{"formula": "Ga2SeTe2", "sg": "Imm2, #44", "case": "(001) biaxial strain, ε = +3%", "experiment": "unstrained Ga2SeTe2 (defect zincblende with ordered vacancy planes, F-43m): band gap 1.22 eV (optical transmission and reflectance)", "xc": "LC-ωPBE", "calculated smallest direct gap [eV]": 6.267}
{"formula": "BeZn2Ge3As6", "sg": "C2, #5", "xc": "DFT (PBEsol)", "remark": "without LO-TO splitting", "highest zone-center phonon [cm⁻¹]": 524}
{"formula": "Li4AgNI2", "sg": "Immm", "xc": "DFT (r2SCAN)", "formation energy [eV per atom]": -0.84}
{"formula": "MgScPt", "sg": "Cmcm, #63", "xc": "hybrid DFT (HSE06)", "lowest optical phonon at the zone centre (negative if imaginary) [cm⁻¹]": 74.28}
{"formula": "YTlSe2", "sg": "P63/mmc, #194", "xc": "PET-OMAD-S (machine-learned potential)", "lowest optical phonon at the zone centre (negative if imaginary) [cm⁻¹]": 34.03, "mean lattice thermal conductivity at 300 K [W/(m K)]": 1.436, "lattice thermal conductivity across the c axis at 300 K [W/(m K)]": 1.610, "lattice thermal conductivity along the c axis at 300 K [W/(m K)]": 1.087, "mean lattice thermal conductivity at 300 K with a single isotope of each element [W/(m K)]": 1.439}
{"formula": "trigonal silver dicyanamide (AgC2N3)", "case": "[0001]–[11-20] shear strain: +6.75%", "xc": "DFT (r2SCAN)", "energy relative to the unstrained cell [meV/atom]": 0.579, "shear stress [GPa]": 0.179}
{"formula": "Ge2AlGa3O8", "sg": "P1, #1", "xc": "DFT (PBEsol)", "shear modulus (Hill average) [GPa]": 24.31, "Young's modulus (Hill average) [GPa]": 62.23, "highest zone-centre vibration of the computed cell [cm⁻¹]": 910.7, "energy of mixing from GeGa2O4 and GeAl2O4 in the Ama2 structure [meV/atom]": 2.174, "Poisson's ratio (Hill average)": 0.280, "longitudinal speed of sound in a polycrystal [km/s]": 4.349}
{"formula": "BaSrPtBr", "sg": "P21/m", "xc": "MACE-MPA-0 (machine-learned potential)", "remark": "without LO-TO splitting", "highest zone-center phonon [cm⁻¹]": 111}